Calculated properties

Calculations on YWN3 (P21/m) with DD-RSH-CAM yield a theoretical minimum direct energy gap of 2.675 eV.
With PBE0-1/3, we obtain for Be1 Mg2 N2 (I4/mmm) a theoretical minimum direct energy gap of 4.093 eV.
With hybrid DFT (HSE06), we obtain for chalcostibite CuSbS2 (Pnma) (-1.5% biaxial strain parallel to (001), zero out-of-plane strain) a theoretical minimum direct energy gap of 1.777 eV. In the lab, unstrained CuSbS2 (orthorhombic chalcostibite, Pnma) shows a smallest direct gap of 1.41 eV (powder, UV-VIS-NIR diffuse reflectance).
Calculations on Pt3ZnO6 (Cmmm) with hybrid DFT (HSE06) yield a theoretical minimum direct energy gap of 1.264 eV.
With DFT-PBEsol, we obtain for Ba1 Ca1 O2 (P4/mmm) a theoretical minimum direct energy gap of 1.948 eV.
With mBJ, we obtain for O4 Pb3 (Pbam) (ε_biax = +1.5% in the (100) plane) a theoretical minimum direct energy gap of 2.273 eV.
Calculations on chalcopyrite MgSiN2 (at 20 GPa) with r2SCAN0 yield a theoretical minimum direct energy gap of 6.079 eV. When MgSiN2 (Pna21) is measured, the smallest direct gap is 6.35 eV (film, optical transmittance).
Calculations on B1 Ga3 P4 (R3m) (at 10 GPa) with WC yield a theoretical minimum direct energy gap of 0.927 eV.
With hybrid DFT (HSE06), we obtain for rock-salt SrO (Fm-3m) (+3.6% shear strain between [001] and [110]) a theoretical minimum direct energy gap of 4.824 eV. In experiments on unstrained SrO (NaCl structure, Fm-3m), the smallest direct gap is 5.79 eV (2 K, at X).
With GW (G0W0@HSE06), we obtain for rhombohedral LaAlO3 (R-3c) ([1-100]–[11-20] shear strain: +1.5%) a theoretical minimum direct energy gap of 5.473 eV. When unstrained LaAlO3 (rhombohedral perovskite, R-3c) is measured, the band gap is 5.5 eV (single crystal, 300 K, VUV optical absorption).
Calculations on In1 Lu1 O8 W2 (P-3m1) (lattice parameters set to ScInW2O8 values) with DFT (r2SCAN) yield a theoretical minimum direct energy gap of 3.629 eV.
With HSE06+D3(BJ), we obtain for S1 Se3 Sn2 (C2/m) a theoretical minimum direct energy gap of 1.290 eV.